At the r²SCAN level, IrSnS (P21/c) (remark: without LO-TO splitting) shows a top optical phonon of 415 cm-1.

According to SevenNet-0 (machine-learned potential), LuAu5 (F-43m) has a shear modulus (Hill average) of 16.28 GPa, a Young's modulus (Hill average) of 46.69 GPa, an elastic constant C11 of 127.9 GPa, an elastic constant C12 of 113.9 GPa, an elastic constant C44 of 28.32 GPa and a Poisson's ratio (Hill average) of 0.434.

At the HSE06+D3 level, ZrF2 (R3m) shows a volume of 13.9 Å³/atom.

At the HSE06 level, YIrSi3 (I4mm) shows a density of states within about 0.2 eV of the Fermi level of 0.207 states/eV per atom.

When Mn1 O6 Sr2 W1 (P21/c) is measured, the highest zone-centre phonon is 830 cm⁻¹ (powder, Raman). At the r²SCAN level, Mn1 O6 Sr2 W1 (I4/m) (remark: not the ground state; without LO-TO splitting) shows a top optical phonon of 811 cm-1.

According to r²SCAN, Ge1 Na2 Pb1 Te4 (I4̄2m) has a hole mass (harmonic mean over directions) of 0.423 m_e and a highest zone-centre vibration of the computed cell of 218.8 cm⁻¹.

According to PBEsol, Cd1 Pb2 Se3 (P3̄m1) has a bulk modulus of 59 GPa.

At the r²SCAN level, Hf1 Pt4 Ta1 (Cmmm) shows a volume of 16.6 Å³/atom.

At the LDA level, ordered TiGe₀.₂₅Si₁.₇₅ (P4mm) (remark: doubtful: it includes the strain energy of another functional's geometry) shows an energy of formation of -0.45 eV/atom.

At the PBEsol level, Mg2 S3 Se1 Zn2 (Pm) (uniaxial strain ε = +1.6% along [010]) shows a lowest optical phonon at the zone centre (negative if imaginary) of 63.56 cm⁻¹, a mean electronic relative permittivity of 5.262 and a long-wavelength refractive index (mean over directions) of 2.294.

According to optB86b-vdW, Ga2 Se3 Te1 Tl2 (R3m) has a calculated band gap of 0.15 eV.

At the r²SCAN+D4 level, F1 La1 O3 Se1 (P1̄) shows a mean electronic relative permittivity of 2.782 and a long-wavelength refractive index (mean over directions) of 1.668.

According to r²SCAN+D3(BJ), Se6 Sn2 Ti1 (P3̄1m) (in the TiSn₂S₆ lattice) has a mean distance to the nearest neighbour of 2.570 Å and a mean distance from the Se site to its 3 nearest neighbours of 2.616 Å.

At the LDA level, Mg3 Se2 Te1 (Imm2) shows a lowest optical phonon at the zone centre (negative if imaginary) of 56.04 cm⁻¹.

At the HSE06 level, Ag1 Al2 As1 Se2 (I4̄m2) shows a mean electron mass of 0.19 m_e.

Experimentally, unstrained Au1 Cs1 F6 (R-3) has a highest zone-centre phonon of 640 cm⁻¹ (powder, infrared absorption). According to PBEsol, Au1 Cs1 F6 (R3̄m) ((0001) plane strained biaxially by +1%) (remark: without LO-TO splitting) has a top optical phonon of 614 cm-1.